DFT results

compound & space group & system & expt. & method & remark & result \\
\hline
YFe2P2 & I4/mmm & on the lattice of YRu2P2 & - & PET-OMat-S (machine-learned potential) & - & min. optical phonon freq. at Γ (imag. as negative) 110.5 cm⁻¹ \\
tetragonal Lu$_2$PdAg & P4/mmm & - & - & vdW-DF-cx & without LO-TO splitting & ω$_{max}$(Γ) 133 cm⁻¹ \\
Zr3CuZn2 & P4mm & - & - & r2SCAN & - & intrinsic resistivity at 300 K 58.9 uOhm cm \\
rhombohedral Mg$_2$LuNbO$_6$ & R3 & - & - & r2SCAN+D3(BJ) & doubtful: it includes the strain energy of another functional's geometry & formation enthalpy -3.23 eV/atom \\
tetragonal V$_2$W & I4/mmm & constrained to the Ta$_2$W lattice & - & HSE06 & without LO-TO splitting & ω$_{max}$(Γ) 193 cm⁻¹ \\
cubic Hg$_3$Te$_2$Cl$_2$ & I2$_1$3 & - & volume 29.01 Å³/atom (diffraction) & SevenNet-l3i5 (machine-learned potential) & - & volume 32.5 Å3/atom \\
trigonal MgTiTeO$_6$ & P312 & - & - & SevenNet-0 (machine-learned potential) & - & volume 11.6 Å3/atom \\
Ba2GeSe4 & Ama2 & -2.4% biaxial strain in the (001) plane & - & PBEsol & - & strain energy 4.677 meV per atom; average in-plane stress (σ$_{xx}$ + σ$_{yy}$)/2 (tensile > 0) -1.028 GPa \\
orthorhombic ZnPt$_2$In & Pmm2 & - & - & SCAN & - & density of electronic states g(E) within roughly 0.2 eV on either side of the Fermi level 0.250 states/eV per atom; Fermi-surface average of v$_F$ 11.36 10⁵ m/s \\
trigonal BiSCl & P3m1 & - & - & PET-MAD-S 1.6+D3(BJ) (machine-learned potential) & without LO-TO splitting & ω$_{max}$(Γ) 266 cm⁻¹ \\
hexagonal Sc$_2$CS & P6$_3$/mmc & - & - & PET-MAD-S 1.6 (machine-learned potential) & - & formation enthalpy -1.59 eV/atom \\
SrBiAsO6 & P312 & -1.2% biaxial strain in the (0001) plane & - & r2SCAN+D3(BJ) & - & strain energy 3.740 meV per atom; average in-plane stress (σ$_{xx}$ + σ$_{yy}$)/2 (tensile > 0) -3.581 GPa \\